Computed values

Mo3PdPtN (P213) was studied in r2SCAN, where its bare Drude plasma energy equals 1.36 eV, its position of the lowest plasmon resonance equals 20.38 eV, its total solar absorptance of an opaque surface equals 34 %, its daylight transmission at 10 nm thickness equals 10 % and its mean interband ε″ (800–2500 nm) equals 69.
YSc2Se4 (Cmcm) was studied in r2SCAN, where its bare Drude plasma energy equals 2.10 eV, its smallest principal Drude plasma energy ħω_p equals 1.37 eV, its position of the lowest plasmon resonance equals 18.10 eV, its total solar absorptance of an opaque surface equals 73 %, its daylight transmission at 10 nm thickness equals 82 % and its hyperbolic bandwidth equals 0.17 eV.
Within r2SCAN, Rb2AcTa2O7 (I4/mmm) is found to have a bare Drude plasma energy of 2.53 eV, a smallest principal Drude plasma energy ħω_p of 0.05 eV, a position of the lowest plasmon resonance of 1.66 eV, an interband absorption onset energy of 0.65 eV, an above-plasmon transparency window width of 3.63 eV and a total solar absorptance of an opaque surface of 74 %.
Within r2SCAN, Y6Ge2Se3S (C2/m) is found to have a bare Drude plasma energy of 3.93 eV, a smallest principal Drude plasma energy ħω_p of 3.68 eV, a position of the lowest plasmon resonance of 16.41 eV, a total solar absorptance of an opaque surface of 61 %, a daylight transmission at 10 nm thickness of 48 % and a hyperbolic bandwidth of 0.00 eV.
Within r2SCAN, Rh2PdSi2 (P4/mbm, #127) is found to have a bare Drude plasma energy of 4.60 eV, a smallest principal Drude plasma energy ħω_p of 4.07 eV, a position of the lowest plasmon resonance of 21.01 eV, a localised surface plasmon Q factor (−ε1/ε2) for 633 nm light of 0.36, a total solar absorptance of an opaque surface of 45 % and a daylight transmission at 10 nm thickness of 43 %.
YAg5Al2 (Immm) was studied in r2SCAN, where its bare Drude plasma energy equals 5.49 eV, its smallest principal Drude plasma energy ħω_p equals 4.94 eV, its position of the lowest plasmon resonance equals 10.31 eV, its localised surface plasmon Q factor (−ε1/ε2) for 633 nm light equals 1.1, its total solar absorptance of an opaque surface equals 31 % and its daylight transmission at 10 nm thickness equals 43 %.
Within r2SCAN, delta′-niobium nitride is found to have a bare Drude plasma energy of 3.10 eV, a smallest principal Drude plasma energy ħω_p of 2.91 eV, a position of the lowest plasmon resonance of 12.36 eV, an interband absorption onset energy of 0.59 eV, a total solar absorptance of an opaque surface of 56 % and a daylight transmission at 10 nm thickness of 24 %. In experiments on NbN (Fm-3m), the plasma energy is 10.6 eV (film, ellipsometry).
SrMgZn2 (Pnma, #62) was studied in r2SCAN, where its bare Drude plasma energy equals 4.05 eV, its smallest principal Drude plasma energy ħω_p equals 3.31 eV, its position of the lowest plasmon resonance equals 10.42 eV, its localised surface plasmon Q factor (−ε1/ε2) for 633 nm light equals 1.4, its total solar absorptance of an opaque surface equals 26 % and its daylight transmission at 10 nm thickness equals 40 %.